Relaxed structures from a DFT study of W on Al's site in AlSb (F-43m)

They can include metastable forms and reference structures, such as a clean host or a free molecule. Learned potentials proposed many of the starting structures, and made any amorphous part.

A periodic cell (Al26Sb27W, net moment 3 μB), relaxed in DD-RSH-CAM:
54
Lattice="9.2372 0 -9.2372 0 9.2372 -9.2372 9.2372 9.2372 0" pbc="T T T"
Sb 10.852 10.745 -16.851
Sb 13.856 13.851 -16.938
Sb 16.935 16.947 -16.947
Al 9.237 6.169 -15.387
Al 9.25 12.302 -15.39
Al 12.311 15.381 -15.4
Sb 13.852 10.786 -13.856
Sb 10.773 13.853 -13.853
Sb 16.937 13.85 -13.856
Sb 13.856 16.927 -13.856
Sb 10.775 7.697 -13.841
Sb 7.702 10.787 -13.844
Al 12.306 6.146 -12.304
Al 9.237 9.237 -12.307
Al 12.314 12.312 -12.315
Al 15.398 15.382 -12.308
Sb 10.768 4.594 -10.767
Sb 7.699 7.692 -10.774
Sb 13.844 7.697 -10.775
Sb 16.869 10.713 -10.845
Sb 4.627 10.784 -10.771
Sb 10.772 10.786 -10.77
Sb 7.698 13.874 -10.778
Sb 13.852 13.851 -10.768
Sb 10.76 16.95 -10.779
W 9.246 0.064 -9.226
Al 9.238 6.146 -9.237
Al 3.078 6.173 -9.234
Al 15.386 6.163 -9.239
Al 6.166 9.237 -9.237
Al 12.31 9.237 -9.236
Al 3.08 12.299 -9.225
Al 9.237 12.332 -9.237
Al 15.401 12.294 -9.245
Sb 7.708 4.595 -7.705
Sb 4.629 7.699 -7.699
Sb 10.776 7.693 -7.699
Sb 7.703 10.786 -7.703
Sb 13.846 10.786 -7.7
Sb 10.776 13.874 -7.695
Al 3.078 3.095 -6.159
Al 6.169 6.148 -6.171
Al 9.238 9.237 -6.166
Al 6.156 12.31 -6.159
Al 6.153 0.028 -6.149
Al 3.121 9.211 -6.112
Sb 4.621 4.632 -4.619
Sb 7.699 7.697 -4.632
Sb 10.773 10.785 -4.629
Al 3.085 0.027 -3.086
Al 6.161 3.093 -3.075
Al 9.236 6.165 -3.09
Al 6.111 9.209 -3.127
Al 9.228 12.295 -3.076

A periodic cell (Al26Sb27W, atomic moments summing to 2.3 μB), relaxed in r2SCAN+rVV10:
54
Lattice="9.2372 0 -9.2372 0 9.2372 -9.2372 9.2372 9.2372 0" pbc="T T T"
Sb 16.942 16.96 -16.962
Sb 10.841 10.747 -16.867
Sb 13.86 13.853 -16.938
Al 9.237 6.176 -15.395
Al 9.247 12.304 -15.387
Al 12.314 15.381 -15.399
Sb 13.854 10.785 -13.864
Sb 10.78 13.848 -13.854
Sb 16.94 13.852 -13.861
Sb 13.855 16.929 -13.856
Sb 10.774 7.7 -13.843
Sb 7.703 10.781 -13.846
Al 12.307 6.151 -12.307
Al 9.235 9.235 -12.305
Al 12.315 12.305 -12.317
Al 15.4 15.382 -12.315
Sb 10.773 4.595 -10.772
Sb 7.7 7.685 -10.774
Sb 13.843 7.701 -10.777
Sb 16.888 10.709 -10.829
Sb 4.629 10.782 -10.771
Sb 10.769 10.784 -10.768
Sb 13.855 13.846 -10.776
Sb 7.697 13.873 -10.779
Sb 10.75 16.953 -10.773
W 9.254 0.061 -9.227
Al 9.237 6.141 -9.236
Al 3.083 6.171 -9.238
Al 15.387 6.168 -9.242
Al 6.171 9.237 -9.238
Al 12.307 9.235 -9.235
Al 3.084 12.304 -9.228
Al 9.238 12.335 -9.237
Al 15.401 12.295 -9.241
Sb 7.704 4.595 -7.699
Sb 4.633 7.699 -7.702
Sb 10.775 7.685 -7.699
Sb 7.708 10.785 -7.703
Sb 13.847 10.782 -7.702
Sb 10.778 13.875 -7.696
Al 6.154 0.025 -6.152
Al 3.08 3.095 -6.16
Al 6.169 6.152 -6.167
Al 9.241 9.236 -6.167
Al 6.161 12.312 -6.162
Al 3.116 9.211 -6.122
Sb 4.621 4.633 -4.617
Sb 7.701 7.7 -4.631
Sb 10.775 10.785 -4.631
Al 3.084 0.026 -3.083
Al 6.161 3.09 -3.075
Al 9.237 6.162 -3.092
Al 6.117 9.214 -3.123
Al 9.23 12.299 -3.079
